Simulation summary

monoclinic barium strontium tungsten oxide Ba<sub>2</sub>SrWO<sub>6</sub> (C2/m), +2.25% biaxial strain parallel to (010), zero out-of-plane strain / DFT-r2SCAN / strain energy per atom 11.66 meV per atom / average in-plane stress (tensile positive) 5.244 GPa
tetragonal ordered Ta<sub>0.4</sub>Nb<sub>0.6</sub> (I4/mmm), using the Ta<sub>2</sub>Mo<sub>3</sub> cell parameters / HSEsol / DOS within ~0.2 eV of E<sub>F</sub> 1.002 states/eV per atom
rhombohedral CaGeS<sub>2</sub>O<sub>8</sub> (R-3m) / DFT-PBEsol / calculated energy band gap 3.5 eV
hexagonal TiS (titanium monosulfide) (P6<sub>3</sub>/mmc) / DFT (LDA) / volume per atom 14 Å³ per atom; vs lab value: volume = 15.18 Å³/atom (diffraction)
rhombohedral HfSTe (R-3m) / rMS-RPBEl (remark: doubtful: it includes the strain energy of another functional's geometry) / E<sub>form</sub> -1.2 eV atom⁻¹
S1 Se1 Te1 Zn3 (Imm2) / DFT-PBEsol / lattice parameter a 4.036 angstrom / unit cell dimension b 4.038 angstrom / length of lattice vector c 16.96 angstrom / volumetric mass density 5.224 g cm⁻³ / average distance from each atom to its closest neighbor 2.431 angstrom
Hf2VS6 (R-3), at 1 GPa / AM05+SOC / maximum site-projected spin moment 1.017 Bohr magnetons / largest magnitude of the atomic orbital moment μ<sub>L</sub> 0.012 Bohr magnetons
monoclinic scandium copper germanide Sc<sub>2</sub>Cu<sub>6</sub>Ge (C2/m), +3% strain applied along the [100] axis / DFT-r2SCAN / lattice parameter a 8.804 angstrom / unit cell dimension b 5.262 angstrom / length of lattice vector c 5.604 angstrom / volumetric mass density 6.971 g cm⁻³ / average distance from each atom to its closest neighbor 2.476 angstrom / min. Sc–1NN distance 2.769 angstrom